Calculated properties

F (elemental fluorine) in Cmce, pressure: 2 GPa by r2SCAN+D3(BJ) → calculated minimum vertical band gap 3.762 eV
MgCd2Zn2Te5 in R3m by PBEsol+U → calculated minimum vertical band gap 0.853 eV
AsP5 in Cm by r2SCAN0 → calculated minimum vertical band gap 1.500 eV
CuTaO3 in R-3c by LDA+U → calculated minimum vertical band gap 1.385 eV [measured: band gap = 2.23 eV (powder, diffuse reflectance)]
PdSe2Br2Cl4 in P-1, pressure: 4 GPa by HISS+SOC → calculated minimum vertical band gap 3.292 eV
BeAg2SiS4 in I-4, same cell size and shape as BeAg2GeS4 by rSCAN → calculated minimum vertical band gap 2.688 eV
ZrCl4 in I-42m, at 2 GPa by GLLB-SC → calculated minimum vertical band gap 6.893 eV
MgAl2Se4 in Fd-3m by r2SCAN0 → calculated minimum vertical band gap 3.626 eV
Sr2CaPbTe4 in P2/m, uniaxial strain ∥ [001]: +1% by RS-DDH → calculated minimum vertical band gap 2.920 eV
CsK2InCl6 in R3 by B3PW91 → calculated minimum vertical band gap 5.577 eV
CsAuCdSe2 in Cmme, +1.5% biaxial strain in the (001) plane, other dimensions held by RS-DDH → calculated minimum vertical band gap 3.557 eV
ZnBAlS4 in I-4 by HISS → calculated minimum vertical band gap 4.528 eV
Li2HfI6 in R-3 by r2SCAN+D3(BJ) → calculated minimum vertical band gap 2.523 eV
CdMg4O5 in I-4m2, applied [001]–[100] shear of +4.5% by DD-r2SCANH → calculated minimum vertical band gap 4.857 eV
wurtzite zinc monoselenide in P63mc by HSEsol → calculated minimum vertical band gap 2.317 eV [measured: band gap = 2.8 eV (wurtzite, 0 K, direct)]
YScCO in P63mc by PBEsol → calculated minimum vertical band gap 1.242 eV
chalcopyrite-type zinc germanium diphosphide by evGW@r2SCAN → calculated minimum vertical band gap 2.093 eV [measured: smallest direct gap = 2.37 eV (chalcopyrite, 298 K)]
CsNa2BiBr6 in R3, +2.4% isotropic strain within the (0001) plane by r2SCANh → calculated minimum vertical band gap 4.582 eV
Pb2SSe in C2/m, -1% biaxial strain in the (001) plane by HSE12s → calculated minimum vertical band gap 0.668 eV, strain energy Es 1.902 meV per atom, direction-averaged in-plane stress σip (positive for tension) -1.108 GPa [measured: unstrained PbS0.5Se0.5 (alloy, Fm-3m): band gap = 0.33 eV (300 K)]
Be3Hg2ZnS6 in P3m1, -2.4% biaxial strain in the (0001) plane by HSE06 → calculated minimum vertical band gap 0.784 eV
Ga8TeSe7 in P3m1 by LDA → calculated minimum vertical band gap 0.466 eV
ZnSiN2 (zinc silicon nitride) in I-42d by HSE06 → calculated minimum vertical band gap 4.768 eV, direction-averaged hole mass mh (harmonic mean) 1.106 m₀, isotropic shear modulus μ (Hill approximation) 128.5 GPa, VRH-averaged elastic modulus E 321.9 GPa, C11 330.8 GPa, C12 144.8 GPa
BeTe (beryllium telluride) in P-3m1 by DD-RSH-CAM → calculated minimum vertical band gap 3.572 eV [measured: BeTe (zinc blende, F-43m): smallest direct gap = 4.1 eV (300 K, optical reflection)]
Ga2AsSb in Cm, uniaxial strain ∥ [100]: -3% by r2SCAN+D4 → calculated minimum vertical band gap 0.477 eV [measured: unstrained GaAs0.5Sb0.5 (alloy, F-43m): band gap = 0.81 eV]